First-principles data

We ran r2SCAN+SOC on the (11-20) surface of Pt3Ag (R-3m) (8.3 Å film) and found that its density of electronic states g(E) within roughly 0.2 eV on either side of the Fermi level is 1.273 states/eV per atom.

When the (100) Ca$_2$CdSb$_2$ surface (Pnma) (10.7 Å film) is calculated with HSE03, the CBM depth below vacuum is 2.20 eV.

When a neutral In-on-Ga antisite defect (site 1 of 3) in In$_3$Ga$_3$S$_2$Se$_4$ (P3m1) (36-atom cell) is calculated with rVV10, the average displacement of first-nearest-neighbor atoms away from the defect site is 0.145 angstrom and the maximum host-atom displacement Δr$_{max}$ is 0.188 angstrom.

We ran vdW-DF2 on V$_4$SiSb$_2$ (C2/c) and found that its density of electronic states g(E) within roughly 0.4 eV on either side of the Fermi level is 0.859 states/eV per atom.

We ran DFT-HSE06 on As replacing S in Mg$_2$Cd$_2$STe$_3$ (Pm) (1 in 4) (remark: doubtful: it includes the strain energy of another functional's geometry) and found that its energy of substitution is 2.55 eV.

When the (001) MgRh$_4$Ge$_6$ surface (I$\bar{4}$2m) (4.5 Å film) is calculated with DFT-r2SCAN (remark: doubtful), the density of electronic states g(E) within roughly 0.2 eV on either side of the Fermi level is 0.651 states/eV per atom.

When Ir substituting for Si (site 1 of 2) in SiO2 (Ibam) (16.7% Ir) is calculated with evGW0@r2SCAN, the calculated widest gap in the density of states around E$_F$ is 3.551 eV and the calculated HOMO-LUMO gap is 3.551 eV. In experiments on undoped SiO2 (phase not stated), the band gap is 9.0 eV (300 K).

We ran MACE-MPA-0 (machine-learned potential) on Rh substituting for Ge in rutile GeO2 (P42/mnm) (1 in 8) and found that its energy of substitution is 3.09 eV.

When a neutral Ga-on-Ge antisite defect in YGaGe (P3m1) (24-atom cell, from the pure elements) is calculated with DFT-r2SCAN, the defect formation enthalpy ΔH$_f$ is -0.23 eV.

When VB (Pnma) is calculated with DFT-r2SCAN, the volume is 9.0 Å³ per atom. In the lab, VB (Cmcm) shows a volume of 9.43 Å³/atom (diffraction).

When the (100) GeSc$_2$Te$_4$ surface (I$\bar{4}$m2) (5.9 Å film) is calculated with DFT (LDA), the CBM depth below vacuum is 4.52 eV.

When MnPtF$_6$ (R$\bar{3}$) is calculated with r2SCAN+rVV10 (remark: not the ground state), the net magnetic moment μ is 0.62 μB per atom.